Benchmark for La2W3O12 (C2/c)

Density: measured: 6570 kg/m³, or 6.57 g/cm³ | calculated: DFT (r2SCAN) 6.56 g/cm³; r²SCAN+U 6.55 g/cm³; hybrid DFT (HSE06) 6.5 g/cm³
Bulk modulus: measured: 63.4 GPa (powder, diamond-anvil-cell XRD to 6 GPa) | calculated: DFT (r2SCAN) 63 GPa; r²SCAN+U 63 GPa
Formation energy: measured: -4540 kJ/mol, or -2.768 eV/atom (formation enthalpy) | calculated: hybrid DFT (HSE06) -2.692 eV/atom; DFT (PBEsol) -2.702 eV/atom; r²SCAN+rVV10 -2.888 eV/atom; r²SCAN+U -2.806 eV/atom; DFT (r2SCAN) -2.867 eV/atom